Zn(N3)2 in C2 | hybrid DFT (HSE06) | magnetic moment per atom: 0.00 μB per atom
SiTe2 in R-3m | r2SCAN+D4 | enthalpy of formation: 0.05 eV/atom
beta-indium monoselenide | r2SCAN+rVV10 | K0: 28 GPa; vs lab value: InSe (R3m): bulk modulus = 34.6 GPa (the Reuss average, a lower bound, from the elastic constants)
Be1 Cu2 Se4 Si1 in I4̄2m | a fit to the RPA's screening (on r2SCAN's bands) | range-separation parameter μ: 1.26 Å⁻¹
N3 Sc2 Ti1 in P3̄m1, double counting: fixed, bands: r2scan, kelvin: 600, wavelength: 633 | r2SCAN+DMFT at 600 K with no U on the anions and a fixed double counting | PM-phase bandgap Eg in the DMFT calculation of optical spectra: 0.0 eV | reflectivity at 633 nm (DMFT): 21 % | DMFT absorption coefficient at 633 nm: 21.1 per μm | ratio of DMFT to DFT optical spectral weight up to 0.5 eV: 91 % | α_sol (flat metal surface, DMFT): 58 % | DMFT luminous transmittance of a 10 nm thick metallic film: 66 %
Ag1 In1 O8 Se2 in C2/m | DFT (r2SCAN) | lattice thermal conductivity along the most conductive direction at 300 K (BTE, r2SCAN): 1.67 W/m-K
Ga4 Ge1 O4 in I4̄ | DD-r2SCANH with spin-orbit coupling | difference between the lowest direct and fundamental band gaps (E_dir − Eg) in DD-r2SCANH: 0.40 eV
Ga2 Hf1 S4 in P3m1 | r2SCAN+rVV10 | enthalpy of formation: -1.21 eV/atom
As4 Ca1 Cu1 Lu1 Zn3 in P3m1 | hybrid DFT (HSE06) | calculated min. direct gap: 0.91 eV
Al1 Nb2 O6 in P4₂/mnm | DFT (r2SCAN) | shear modulus: 124 GPa | modulus of elasticity: 318 GPa
delafossite cuprous ferrite in R3̄m, temperature: 300 | r2SCAN+U (remark: without scattering by spins) | lattice thermal conductivity along the most conductive direction at 300 K (BTE, r2SCAN+U): 33.99 W/m-K | average lattice thermal conductivity of the isotopically pure crystal at 300 K (BTE, r2SCAN+U): 23.07 W/m-K | κph,a (300 K, r2SCAN+U BTE): 16.97 W/m-K | lattice thermal conductivity along the b axis at 300 K (BTE, r2SCAN+U): 16.97 W/m-K | c-axis lattice thermal conductivity at 300 K from the Boltzmann transport equation with r2SCAN+U: 33.99 W/m-K; vs lab value: thermal conductivity = 8.6 W/(m K) (301 K)
rocksalt hafnium nitride in Fm3̄m | DFT (r2SCAN) | minimum plasma energy over polarizations: 9.33 eV | ratio of the two largest principal plasma energies (smaller/larger): 1 | integrated solar absorptance A_sol of an optically flat surface: 8 % | T_vis (daylight, 10 nm thick film): 59 % | plasmonic quality factor −ε1/ε2 at 633 nm: 10.86 | reflectivity at 633 nm: 96 %
Ge1 Mg8 Sb1 in P4mm, spin-orbit: if heavy | the Boltzmann equation for a metal (r2SCAN, scaled by Ziman's formula, with PBEsol's spin-orbit correction) | ρph(77 K) from Ziman's formula (r2SCAN, with any SOC correction): 1.81 micro-ohm cm
Ba1 K1 O6 W1 Y1 in F4̄3m, temperature: 900, bands: hse06, carriers: electrons, doping: 19 | strained cells' stresses (r2SCAN) | longitudinal elastic modulus (AMSET input): 258 GPa
Ag1 Al1 As2 K2 in Ibam | hybrid DFT (HSE06) | V/N: 27.8 Å³ per atom
CoAlO3 in R3c | r2SCAN, quasi-harmonic to first order | mean linear thermal expansion coefficient at 300 K from r2SCAN: 5.0 ×10⁻⁶ K⁻¹ | mean αL (r²SCAN, 300–1000 K): 7.0 ×10⁻⁶ K⁻¹ | average Grüneisen parameter at 300 K (r2SCAN): 1.22 | r2SCAN thermal pressure coefficient at 300 K: 3.83 MPa/K
S3 Ta1 Tl1 in Pnma | r2SCAN+rVV10 | shear modulus: 20 GPa | modulus of elasticity: 52 GPa
Li3 Na4 Se1 in P4/nmm | DFT (r2SCAN) | enthalpy of formation: -0.47 eV/atom
4H-gallium nitride in P6₃mc | hybrid DFT (HSE06) | 300 K lattice thermal conductivity (LTC) along a from the Peierls–Boltzmann equation using HSE06: 186.25 W/m-K | bb component of the lattice thermal conductivity tensor at 300 K (BTE with HSE06 force constants): 186.25 W/m-K | c-axis κl at T = 300 K obtained by solving the BTE at the HSE06 level: 163.02 W/m-K | κ-weighted median phonon MFP (HSE06, BTE, 300 K): 281.8 nm | directionally averaged lattice thermal conductivity κL of the isotopically pure crystal at 300 K from the HSE06 phonon BTE: 245.87 W/m-K | four-phonon scattering rate normalized to the total rate for heat-carrying phonons at 300 K (BTE at the HSE06 level): 5.1 %; vs lab value: GaN (wurtzite, P63mc): thermal conductivity = 215 W/(m K) (in the basal plane, low defect density, natural isotopes), thermal conductivity = 225 W/(m K) (along c, low defect density, natural isotopes)
half-Heusler ScNiSb in F4̄3m | DFT (r2SCAN) | K0: 113 GPa
perovskite MnVO₃ | DFT (r2SCAN) | calculated density: 5.21 g/cc | ΔE vs. competing phases: 53 meV atom⁻¹ | atomization energy per atom: 5.64 eV/atom | density of states at the Fermi energy: 0.26 per eV per atom
K1 Te1 Tl1 in Pnma, (110)-oriented surface | r2SCAN+rVV10 | surface formation energy: 0.31 J/m²
Al3 As4 In1 in R3m | r2SCAN+rVV10 | calculated density: 4.29 g/cc | ΔE vs. competing phases: 20 meV atom⁻¹ | atomization energy per atom: 3.79 eV/atom
CaSiAs2 in Pna21 | DFT (r2SCAN) | calculated density: 3.73 g/cc | ΔE vs. competing phases: 69 meV atom⁻¹ | atomization energy per atom: 3.82 eV/atom
In1 P1 S1 Zn1 in R3m | DFT (r2SCAN) | K0: 69 GPa
Be3 Co1 Ni2 in P3̄m1 | r2SCAN+rVV10 | K0: 209 GPa
Al1 Cr2 Ge3 in C2 | DFT (r2SCAN) | K0: 74 GPa
As1 Sc4 Se3 in R3̄m | DFT (r2SCAN) | calculated density: 4.93 g/cc | ΔE vs. competing phases: 23 meV atom⁻¹ | atomization energy per atom: 5.10 eV/atom | density of states at the Fermi energy: 0.47 per eV per atom
As5 Be1 Cu1 Si3 in P1 | DFT (r2SCAN) | K0: 83 GPa
Sc2Au3Ga5 in Cmc21 | DFT (r2SCAN) | calculated density: 9.57 g/cc | ΔE vs. competing phases: 4 meV atom⁻¹ | atomization energy per atom: 3.81 eV/atom | density of states at the Fermi energy: 0.25 per eV per atom
Cu2 Hg1 O2 in P4₁2₁2 | hybrid DFT (HSE06) | magnetic moment per atom: 0.00 μB per atom
BaSr5O6 in C2/m | hybrid DFT (HSE06) | calculated min. direct gap: 4.44 eV